Computed values

At the SevenNet-0 (machine-learned potential) level, Ca₂ZnAs₂ (Cmc2₁, No. 36) shows a Voigt–Reuss–Hill shear modulus of 18.73 GPa, a Young's modulus E in the Hill approximation of 49.16 GPa, a highest phonon frequency at q = 0 for the cell used in the calculation of 199.0 cm⁻¹, a Poisson's ratio (Voigt–Reuss–Hill average) of 0.312, an isotropic aggregate VP of 4.113 km/s and an isotropic aggregate VS of 2.149 km/s.

At the PET-OMAD-S (machine-learned potential) level, Cs₃Ag₃Sb₂ (R3̄m, No. 166) shows an atomic volume of 35.6 Å³ per atom.

According to SevenNet-l3i5 (machine-learned potential), RhNi₂Al₃ (P3̄m1, No. 164) has a B0 of 165 GPa.

At the B3PW91 level, Be₃HgTe₄ (P4̄3m, No. 215) (+1.5% (110) biaxial strain) shows a theoretical min. direct gap of 2.059 eV.

At the DFT-LDA level, 2H-tantalum disulfide (uniaxial [112̄0] strain of +3%) shows an atomic volume of 18.2 Å³ per atom. Experiment gives unstrained TaS2 (P63/mmc) a volume of 19.18 Å³/atom (diffraction).

According to GGA-PBEsol, Li2MgZnN2 (R3m) has a me* of 0.19 m_0.

At the r²SCAN level, Ca₂Ga₃ (Immm, No. 71) shows a density of 4.189 g/cc, an average distance from each atom to its closest neighbor of 2.840 Å, a cell parameter a of 4.193 Å, a b of 5.775 Å, a c lattice constant of 9.474 Å and an average Ga-site bond length (first coordination sphere) of 2.623 Å.

According to HISS, CdY₃C (Pm3̄m, No. 221) (at the lattice parameters of MgY₃C) has a theoretical band gap Eg of 0.00 eV.

At the HSE level, CsLiH₂ (R3m, No. 160) shows a theoretical min. direct gap of 3.608 eV.

At the BEEF-vdW level, CuIn2AsSe2 (I-4m2) (+1.5% biaxial strain in the (001) plane) shows a lowest optical phonon frequency at Γ (imaginary shown as negative) of 38.37 cm⁻¹.

At the PET-MAD-S 1.6 (machine-learned potential) level, TaNb₂Si₃C₆ (P3m1, No. 156) shows an atomic volume of 12.2 Å³ per atom.

At the r²SCAN level, V₅Pd (P4/mmm, No. 123) (at the lattice parameters of Ti₅Pd) shows an average DOS within approximately ±0.2 eV of the Fermi level of 1.357 states/eV per atom.

At the MACE-MPA-0 (machine-learned potential) level, Mg4ZnCdS6 (C2/m) shows an atomic volume of 18.1 Å³ per atom.

At the MACE-MPA-0 (machine-learned potential) level, MgCo₂Al₃ (P4/mmm, No. 123) shows an atomic volume of 13.8 Å³ per atom.

According to r²SCAN, NaAg₂TiF₇ (Cm, No. 8) has a formation energy of -2.64 eV per atom.

At the DFT-LDA level, LaNi₄Ge (Cmmm, No. 65) shows an atomic volume of 13.8 Å³ per atom.

At the HSEsol level, VNi2Si2 (I4/mmm) shows a theoretical band gap Eg of 0.00 eV.

At the SG4 level, Zn₃CdSb₄P₄ (P1, No. 1) shows an atomic volume of 22.7 Å³ per atom.

According to GGA-PBEsol, Ti₃MoIr₂ (Cmmm, No. 65) (+0.5% (001) biaxial strain) (remark: without LO-TO splitting) has a highest Γ-point phonon frequency of 293 cm⁻¹.

At the vdW-DF-cx level, Zr₂P₂O (C2/m, No. 12) (-3% (100) biaxial strain) (remark: doubtful: the result may owe much to the strain of another method's geometry) shows an average DOS within approximately ±0.2 eV of the Fermi level of 0.171 states/eV per atom.

At the r²SCAN level, Hf₂NbAg (P4/mmm, No. 123) shows a resistivity ρ at 300 K of 31.7 uOhm cm.

At the GGA-PBEsol level, Mo₂SiGe₃ (Amm2, No. 38) shows an atomic volume of 14.4 Å³ per atom.

According to TM, Ca₂Ni₃As (R3̄m, No. 166) (at the lattice parameters of Ca₂Rh₃As) has an average DOS within approximately ±0.2 eV of the Fermi level of 0.639 states/eV per atom.

According to HISS, Na₂In₂OSe₃ (C2, No. 5) (at the lattice parameters of Na₂Ga₂OSe₃) has a lowest optical phonon frequency at Γ (imaginary shown as negative) of 62.18 cm⁻¹.

According to TM, RbVCl₆ (C2/m, No. 12) has a formation energy of -1.36 eV per atom.

At the HSE level, LaPt₂Zn₂ (P4/mmm, No. 123) shows a formation energy of -0.93 eV per atom.

At the HSE06+D3 level, ZnAt₂ (P3̄m1, No. 164) shows a cell parameter a of 4.166 Å, a c lattice constant of 7.098 Å, a density of 7.553 g/cc and an average distance from each atom to its closest neighbor of 2.935 Å.

According to PET-OMat-S (machine-learned potential), HfZrTi₂P₂ (I4mm, No. 107) has a Voigt–Reuss–Hill shear modulus of 94.78 GPa, a Young's modulus E in the Hill approximation of 235.4 GPa, an elastic stiffness constant C11 of 238.0 GPa, an elastic stiffness constant C12 of 133.6 GPa, an elastic stiffness constant C13 of 81.47 GPa and an elastic stiffness constant C33 of 297.4 GPa.

According to r²SCAN, ScMoCr₄ (F4̄3m, No. 216) (remark: without LO-TO splitting) has a highest Γ-point phonon frequency of 403 cm⁻¹.

According to GGA-PBEsol, CaFe2O4-type strontium scandate has an atomic volume of 12.2 Å³ per atom.

At the PBEsol+SOC level, zircon-type dysprosium vanadate shows a largest local magnetic moment (spin contribution) of 4.771 Bohr magnetons and a magnitude of the largest atomic orbital magnetic moment of 2.756 Bohr magnetons. Experiment gives it an ordered moment of 9 μB (for Dy, 1.85 K).

According to PET-OMAD-S (machine-learned potential), cadmium diphosphide (CdP₂) (I4₁22, No. 98) has an atomic volume of 21.8 Å³ per atom. When CdP2 (Pna21) is measured, the volume is 23.07 Å³/atom (diffraction).